DFT results

Compound & Symmetry & System & experiment & Functional & Remark & Result \\
\hline
HfGe$_2$SiO$_8$ & C2/m & Sn$_{Ge}$, substitution level 1/4 & - & CAM-B3LYP+SOC & - & calculated widest gap near the Fermi level 7.481 eV; calculated gap between filled and empty levels 7.481 eV \\
Zr$_3$Ni$_4$Bi$_2$Sb$_2$ & Fmm2 & - & - & vdW-DF-C09 & - & calculated widest gap near the Fermi level 0.475 eV; calculated gap between filled and empty levels 0.475 eV \\
Cs$_4$Ti$_3$S$_{14}$ & C2/c & Sc$_{Ti}$ (8-fold site), substitution level 1/6 & - & HSE06 & - & calculated widest gap near the Fermi level 2.165 eV; calculated gap between filled and empty levels 0.000 eV \\
AlCl3 & - & sheet & - & HSE06 & - & calculated widest gap near the Fermi level 7.153 eV; calculated gap between filled and empty levels 7.153 eV \\
In$_4$Ga$_2$P$_5$As & Cm & neutral V$_{P}$ (site 3 of 5), 36-atom host supercell & - & HSE06 & - & calculated widest gap near the Fermi level 0.445 eV; calculated gap between filled and empty levels 0.000 eV \\
Mg$_2$Y$_3$CrS$_8$ & R$\bar{3}$m & Br$_{S}$ (next to 1 Mg and 3 Y), substitution level 1/16 & - & TASK & - & calculated widest gap near the Fermi level 1.163 eV; calculated gap between filled and empty levels 0.000 eV \\
1T-SnSe2 & P-3m1 & Pd substituting for Sn, 1 in 9 & undoped SnSe2 (CdI2 type (C6), P-3m1): band gap = 1.0 eV (indirect) & HSE06 & - & calculated widest gap near the Fermi level 1.391 eV; calculated gap between filled and empty levels 1.391 eV \\
tetradymite-type Sb$_2$SeTe$_2$ & - & Al$_{Sb}$, with 12.5% aluminum & undoped Sb2SeTe2 (R-3m): band gap = 0.34 eV (296 K, optical transmission) & HISS+SOC & - & calculated widest gap near the Fermi level 0.612 eV; calculated gap between filled and empty levels 0.612 eV \\
SrV$_2$O$_5$ & P2$_1$/m & neutral Vac$_{V}$, 32-atom host supercell & - & r²SCAN & doubtful & calculated widest gap near the Fermi level 1.123 eV \\
Ga$_6$Te$_4$SeS & - & neutral S$_{Te}$ (site 4 of 4) in a sheet, 60-atom host supercell & - & BEEF-vdW & - & calculated widest gap near the Fermi level 1.573 eV; calculated gap between filled and empty levels 1.573 eV \\
ordered Cd$_{0.125}$Zn$_{0.875}$O & P3m1 & neutral O$_{i}$, 48-atom host supercell & - & HSE06 & - & calculated widest gap near the Fermi level 1.846 eV; calculated gap between filled and empty levels 1.846 eV \\
thortveitite (scandium pyrosilicate) & C2/m & Y$_{Sc}$, substitution level 1/6 & - & GGA-PBEsol & - & calculated widest gap near the Fermi level 4.508 eV; calculated gap between filled and empty levels 4.508 eV \\
SnSi3Ge4 & Fmm2 & - & - & LDA & - & calculated widest gap near the Fermi level 0.383 eV; calculated gap between filled and empty levels 0.383 eV \\
černýite (CCdTS) & - & - & band gap = 1.45 eV & mBJ & - & calculated widest gap near the Fermi level 0.581 eV; calculated gap between filled and empty levels 0.581 eV \\
Hf$_2$SnGeO$_8$ & Pmmm & F$_{O}$ (next to 1 Hf and 2 Sn), substitution level 1/24 & - & BLYP & - & calculated widest gap near the Fermi level 1.728 eV; calculated gap between filled and empty levels 0.000 eV \\
Ga$_3$B$_2$P$_5$ & R3m & - & - & r²SCAN & - & calculated widest gap near the Fermi level 0.851 eV; calculated gap between filled and empty levels 0.851 eV \\
HgGaTeI & - & Cd$_{Ga}$ in a sheet, substitution level 1/9 & - & r2SCAN+rVV10 & - & calculated widest gap near the Fermi level 1.115 eV; calculated gap between filled and empty levels 0.252 eV \\
Ga$_4$Al$_2$AsSb$_5$ & P1 & In$_{Ga}$ (site 2 of 4), substitution level 1/12 & - & HSE06 & - & calculated widest gap near the Fermi level 0.688 eV; calculated gap between filled and empty levels 0.688 eV \\
α-quartz SiO2 & P3221 & Li substituting for Si, 8.33% Li & undoped SiO2 (quartz, P3121): band gap = 9.0 eV (approximate) & GW (G0W0@r2SCAN) & - & calculated widest gap near the Fermi level 4.723 eV; calculated gap between filled and empty levels 2.155 eV \\
Ba$_2$SH$_2$ & P$\bar{3}$m1 & - & - & WC & - & calculated widest gap near the Fermi level 2.004 eV; calculated gap between filled and empty levels 2.004 eV \\
Ag$_3$NO$_3$Se & R3c & Be$_{N}$, substitution level 1/4 & - & GGA-PBEsol & - & calculated widest gap near the Fermi level 1.013 eV; calculated gap between filled and empty levels 0.000 eV \\
K2BC3N3 & Fdd2 & As substituting for N (4-fold site), 1 in 12 & - & HSE06 & - & calculated widest gap near the Fermi level 2.240 eV; calculated gap between filled and empty levels 2.240 eV \\
Zn$_7$S$_4$Te$_3$ & R3m & Cd$_{Zn}$ (site 7 of 7), substitution level 1/21 & - & HSE06 & - & calculated widest gap near the Fermi level 0.986 eV; calculated gap between filled and empty levels 0.986 eV \\
GeBi$_4$Te$_7$ & P$\bar{3}$m1 & - & band gap = 0.22 eV (0 K) & r²SCAN & - & calculated widest gap near the Fermi level 0.744 eV; calculated gap between filled and empty levels 0.744 eV \\
Cu2CdGeS4 & I-42m & B substituting for Ge, 1 in 4 & undoped Cu2CdGeS4 (orthorhombic wurtzite-like, Pmn21): band gap = 2.05 eV (quoted from earlier experiment) & GGA-PBEsol & - & calculated widest gap near the Fermi level 0.673 eV; calculated gap between filled and empty levels 0.000 eV \\
spinel cadmium indium oxide & Fd$\bar{3}$m & Ga$_{In}$, with 12.5% gallium & - & HISS & - & calculated widest gap near the Fermi level 3.600 eV; calculated gap between filled and empty levels 3.600 eV \\
NaH$_4$O$_2$I & P$\bar{1}$ & Se$_{I}$, substitution level 1/6 & - & r2SCAN+D3(BJ)-ATM & - & calculated widest gap near the Fermi level 2.749 eV; calculated gap between filled and empty levels 0.967 eV \\
Ba$_2$Se$_3$ & Cmc2$_1$ & - & - & HSE06 & - & calculated widest gap near the Fermi level 2.310 eV; calculated gap between filled and empty levels 2.310 eV \\
NaSnGaF$_6$ & P312 & neutral Cu$_{i}$, 27-atom host supercell & - & HSE06 & - & calculated widest gap near the Fermi level 2.253 eV; calculated gap between filled and empty levels 2.253 eV; net spin moment of the cell 1 μB; largest spin moment on one atom 0.492 μB \\
KHClI & Pm & neutral V$_{Cl}$, 32-atom host supercell & - & GGA-PBEsol & doubtful & calculated widest gap near the Fermi level 1.425 eV \\
KNaTa2O6 & Amm2 & W substituting for Ta, 1 in 6 & - & AM05 & - & calculated widest gap near the Fermi level 1.605 eV; calculated gap between filled and empty levels 0.000 eV \\
Sr$_2$RuAlO$_6$ & Fm$\bar{3}$m & - & - & HSE06 & not the ground state & calculated widest gap near the Fermi level 1.807 eV; calculated gap between filled and empty levels 1.807 eV; largest spin moment on one atom 2.067 μB \\